Calculated properties

Pd2 Si3 (P63/mmc) by PBEsol+DMFT → theoretical band gap 0.00 eV
2H-TaS2 (P63/mmc), +1.2% uniaxial strain along [1-100] by r²SCAN+rVV10 → volume 19.5 Å³/atom; vs experimental value: unstrained TaS2 (P63/mmc): volume = 19.18 Å³/atom (diffraction)
Ca1 La3 Pt2 Si2 (P-1) by PET-MAD-S 1.6 (machine-learned potential) → transverse speed of sound in a polycrystal 1.525 km/s, elastic Debye temperature 174.2 K
As1 Li1 Mn1 O1 (Pmma) by WC → volume 13.8 Å³/atom
Heusler Co2FeSi, applied [001]–[110] shear of +1.8% by DFT (LDA) → theoretical band gap 0.00 eV
As1 Ca2 I1 (P3m1), applied [0001]–[1-100] shear of +3.38% by DFT (LDA) (remark: doubtful) → mean electron effective mass 0.69 m_e
Br4 Na2 Zn1 (Cmmm), (001) plane strained biaxially by +2%, remaining dimensions unchanged by DFT (r2SCAN) → energy relative to the unstrained cell 2.386 meV/atom, mean in-plane stress, positive in tension 0.720 GPa
S2 Se2 Sn1 Zr1 (P-4), 4.5 GPa by HSE06@PBE → theoretical band gap 1.76 eV
Co7 V3 (C2/m), biaxially strained by -1% in the (100) plane by DFT-PBEsol → density of states within about 0.2 eV of the Fermi level 0.957 states/eV per atom, energy relative to the unstrained cell 3.439 meV/atom, mean in-plane stress, positive in tension -5.235 GPa
F1 Na3 S1 (Pm-3m) by DFT (r2SCAN) → formation energy -1.92 eV/atom
Zr3TiSe8 (Cmmm), +3% uniaxial strain along [010], other dimensions held by SOGGA → theoretical band gap 0.00 eV
Hg3 S2 Se2 Zn1 (Cmm2) by DFT-PBEsol → reflectance at 589 nm 33.24 %, refractive index at 589 nm 3.414, refractive index at 193 nm 2.253, extinction coefficient at 193 nm 1.594
As4SSe5 (C2/m) by PET-OMat-S (machine-learned potential) (remark: without LO-TO splitting) → highest zone-center phonon frequency 252 cm-1
Pb3Hg2S5 (R3m) by rev-vdW-DF2 → formation energy -0.43 eV/atom
Ge2 Mn2 U1 (I4/mmm), biaxially strained by +2.4% in the (001) plane by HISS → density of states within about 0.2 eV of the Fermi level 0.244 states/eV per atom, spin polarisation near the Fermi level -11.36 %, largest spin moment on one atom 4.245 μB
wolframite-type manganese molybdate, biaxially strained by -1.5% in the (001) plane by DFT-PBEsol → largest spin moment on one atom 4.076 μB, energy relative to the unstrained cell 3.391 meV/atom, mean in-plane stress, positive in tension -3.012 GPa
K1 Na1 Rb1 Sb1 (P-6m2) by SevenNet-l3i5 (machine-learned potential) → lowest optical phonon at the zone centre (negative if imaginary) 34.91 cm⁻¹
Ga1 In1 N2 Ti6 (P4/mmm) by vdW-DF2 → theoretical band gap 0.00 eV
nitrous oxide (N2O) (Pnma) by HSE06+D3 (remark: doubtful: the differences between the cells may be largely numerical noise or rounding) → mean electron effective mass 1.62 m_e
wurtzite MgTe (P63mc), +5.4% shear strain between [1-100] and [11-20] by DFT-PBEsol → mean electron effective mass 0.17 m_e
HgGeTeO6 (P312) by SCAN → hole mass (harmonic mean over directions) 0.926 m_e
In4 Ni1 (Im-3m) by DFT (r2SCAN) (remark: doubtful) → density of states within about 0.2 eV of the Fermi level 0.517 states/eV per atom
F6 Ge1 Li1 Rb1 (P312), biaxially strained by +3% in the (11-20) plane by SevenNet-l3i5 (machine-learned potential) → energy relative to the unstrained cell 4.174 meV/atom, mean in-plane stress, positive in tension 1.339 GPa
scheelite-type LuVO4 (I41/a), -0.8% biaxial strain in the (001) plane by r²SCAN+rVV10 → theoretical band gap 3.08 eV; vs experimental value: unstrained LuVO4 (I41/amd): band gap = 3.8 eV (single crystal)
NiCu2 (P-3m1) by DFT-PBEsol → volume 11.0 Å³/atom
Mn1 Ni5 Pt6 (Immm) by PET-OMat-S (machine-learned potential) → bulk modulus 163 GPa
Ag1 As1 Li1 Mn1 Te4 (I-4) by AM05 → density of states within about 0.2 eV of the Fermi level 0.232 states/eV per atom, spin polarisation near the Fermi level 17.68 %, largest spin moment on one atom 3.943 μB
Ir7Sn (Fm-3m), +0.8% uniaxial strain along [110] by PET-MAD-S 1.6 (machine-learned potential) → energy relative to the unstrained cell 1.217 meV/atom, uniaxial stress, positive in tension 3.238 GPa
La2Co4InGa3 (P-4m2), -0.5% uniaxial strain along [001] by DFT-PBEsol → theoretical band gap 0.00 eV
C2H9N5S7 (P-1) by r²SCAN+D3(BJ) → theoretical smallest direct gap 0.926 eV
Ag1 Ca1 F1 Te1 (P4/nmm), uniaxial strain ε = +1% along [001] by DFT-PBEsol → mean electron effective mass 0.21 m_e
MnCo2Pt9 (P4/mmm) by PBEsol+SOC → density of states within about 0.4 eV of the Fermi level 1.210 states/eV per atom, largest spin moment on one atom 3.691 μB, largest orbital moment on one atom, in size 0.063 μB